Simulation summary

According to DFT-PBEsol, SnGeSi4O12 (No. 5) has an atomic volume of 13.6 Å³ per atom.

According to MACE-MPA-0 (machine-learned potential), CdHg3S4 (P-43m) has an atomic volume of 26.9 Å³ per atom.

At the PET-MAD-S 1.6 (machine-learned potential) level, ZrCuSiAs (No. 129) shows an atomic volume of 16.2 Å³ per atom.

At the MACE-MPA-0 (machine-learned potential) level, PbRuO4 (No. 113) shows an atomic volume of 13.0 Å³ per atom.

According to MACE-MPA-0+D3(BJ) (machine-learned potential), GeSiN2O (Cc) has an atomic volume of 12.9 Å³ per atom.

According to PET-OMat-S (machine-learned potential), HfZr7C6N2 (No. 12) has an atomic volume of 12.8 Å³ per atom.

According to DFT-PBEsol, SrNiO2 (Cmcm) has an atomic volume of 13.6 Å³ per atom. As measured, SrNiO2 (Cmcm) has a volume of 14.34 Å³/atom (diffraction).

At the PET-MAD-S 1.6 (machine-learned potential) level, Sn3SiC4 (No. 215) shows an atomic volume of 14.5 Å³ per atom.

At the PET-OMat-S (machine-learned potential) level, HfTaZr2Fe8 (No. 156) shows an atomic volume of 14.0 Å³ per atom.

According to PET-OMat-S+D3(BJ) (machine-learned potential), GaAlB2N4 (Cm) has an atomic volume of 8.3 Å³ per atom.

At the DFT-PBE level, LaNiBN (No. 129) shows an atomic volume of 13.1 Å³ per atom. As measured, it has a volume of 13.29 Å³/atom (diffraction).

At the DFT-PBEsol level, Pt3Ge (No. 12) shows an atomic volume of 15.1 Å³ per atom.

According to MEAM (force field), MoPt2 (Immm) has an atomic volume of 14.9 Å³ per atom. Measurements on it find a volume of 14.77 Å³/atom (diffraction).

According to PET-OMat-S (machine-learned potential), CdHgSSe (No. 160) has an atomic volume of 28.4 Å³ per atom.

At the PET-OMAD-S (machine-learned potential) level, Ga2Al3P4As (No. 160) shows an atomic volume of 20.8 Å³ per atom.

According to DFT-PBEsol, PtCu3 (No. 12) has an atomic volume of 12.4 Å³ per atom.

According to DFT-r2SCAN, Cs3RbH4 (No. 221) has an atomic volume of 31.3 Å³ per atom.

According to DFT-PBEsol, IrPd (No. 166) has an atomic volume of 14.2 Å³ per atom.

At the MACE-MPA-0 (machine-learned potential) level, vanadium diboride (VB2) (No. 65) shows an atomic volume of 7.8 Å³ per atom. Experimentally, VB2 (P6/mmm) has a volume of 7.82 Å³/atom (diffraction).

At the DFT-PBEsol level, antifluorite Na2Se (Fm-3m) shows an atomic volume of 26.1 Å³ per atom. In the lab, Na2Se (Fm-3m) shows a volume of 26.31 Å³/atom (diffraction).

According to PET-OMat-S (machine-learned potential), YSc2N3 (No. 164) has an atomic volume of 12.6 Å³ per atom.

At the DFT-PBE level, CdZnTe2 (No. 156) shows an atomic volume of 32.8 Å³ per atom.

At the DFT-r2SCAN level, K3AuSi4 (Pmmn) shows an atomic volume of 29.2 Å³ per atom.

At the PET-OMat-S (machine-learned potential) level, YInSc3AlN6 (No. 8) shows an atomic volume of 11.9 Å³ per atom.

According to DFT-PBE, CoWP (No. 62) has an atomic volume of 12.2 Å³ per atom.

At the DFT-PBEsol level, HfZrCN (No. 160) shows an atomic volume of 12.1 Å³ per atom.

According to DFT-PBEsol, α-NbPd3 has an atomic volume of 14.9 Å³ per atom. In the lab, it shows a volume of 14.90 Å³/atom (diffraction).

At the PET-OMat-S (machine-learned potential) level, TiMo2 (No. 11) shows an atomic volume of 15.9 Å³ per atom.

According to DFT-PBE, TiCu (No. 62) has an atomic volume of 14.5 Å³ per atom. Experimentally, TiCu (P4/mmm) has a volume of 14.08 Å³/atom (diffraction).

According to PET-MAD-S 1.6 (machine-learned potential), SnPbSi3Ge5 (No. 1) has an atomic volume of 24.5 Å³ per atom.

According to DFT-PBE, Si7Ge (R3) has an atomic volume of 18.7 Å³ per atom.

According to DFT-PBEsol, CaMgCo4S8 (F-43m) has an atomic volume of 16.9 Å³ per atom.